Calculations on an orthorhombic InGa2Al2As5(010) slab (space group Imm2) (thickness t = 4.0 Å) with TPSS yield an E_vac − E_CBM of 3.7 eV.
Calculations on a neutral lithium interstitial defect (Li_i) in B3 beryllium selenide (54-atom supercell, Se-rich conditions) with optB86b-vdW (remark: doubtful: it includes the strain energy of another functional's geometry) yield an energy of formation of 1.4 eV.
With DFT (PBEsol), we obtain for cubic caesium hexachlorogermanate (space group Fm-3m) a unit-cell edge length a of 10.16 angstrom. As measured, it has a = 10.21 Å.
With DFT (PBEsol), we obtain for a trigonal TiMoN(11-20) slab (space group P3m1) (thickness t = 7.5 Å) a work function of 3.5 eV.
Calculations on a substitutional silicon impurity at the gallium site (Si_Ga) (site 4 of 6) in trigonal Ga6PAs5 (space group P3m1) (1 out of 18) with DFT (PBEsol) (remark: doubtful) yield a substitution energy of 1.3 eV.
Calculations on a monoclinic Ca6AuMg(100) slab (space group C2/m) (thickness t = 11.8 Å) with DFT (PBEsol) yield a work function of 1.6 eV.
Calculations on monoclinic HfZr4Ta2N7 (space group C2/m) with DFT (PBE) yield a mass per unit volume of 10.23 g/cm3, an avg. NN distance rNN of 2.240 angstrom, a unit-cell edge length a of 10.62 angstrom, a lattice constant b of 3.207 angstrom, a c-axis lattice parameter of 9.618 angstrom and a conventional-cell β of 95.74 deg.
Calculations on a substitutional lead impurity at the platinum site (Pb_Pt) in L12-ordered Fe3Pt (1 out of 8) with DFT (PBEsol) yield an electronic density of states near the Fermi level (within about 0.4 eV) of 1.070 states/eV per atom, a total magnetic moment per cell of 63.67 Bohr magnetons and a largest atomic spin magnetic moment of 2.588 Bohr magnetons.
With DFT (PBE), we obtain for a substitutional cobalt impurity at the silver site (Co_Ag) (site 3 of 5) in orthorhombic Ag8SnSe6 (1 out of 16) (remark: doubtful: the moment doesn't fit the electron count, so bands are partly filled on this k-mesh) a computed HOMO-LUMO energy gap ΔEHL of 0.000 eV.
Calculations on an orthorhombic ordered SnS1.5Se0.5(110) slab (space group Imm2) (thickness t = 10.5 Å) with DFT (PBEsol) yield a surface formation energy of 0.4 J/m2.
With PBE+D3, we obtain for a slab model of the (10-10) surface of indium monoantimonide (ca. 12 Å thick, outermost antimony exchanged for arsenic) an E_vac − E_VBM of 4.7 eV.
Calculations on a neutral gallium antisite on the indium site (Ga_In) (site 1 of 2) in trigonal In2GaAl3N6 (space group P3m1) (periodic cell with 36 atoms) with HSE06@PBE yield a computed maximum gap around the Fermi energy of 1.971 eV and a computed HOMO-LUMO energy gap ΔEHL of 1.971 eV.